Computed values

DFT (r2SCAN) run on (001) Ruddlesden–Popper O10Sr4V3 surface finished: work function = 1.86 eV
DFT (r2SCAN) run on Y5Si3 (P63/mcm), (0001) surface finished: work function = 2.38 eV; vs experiment: Y5Si3 (P63/mcm): work function = 3.5 eV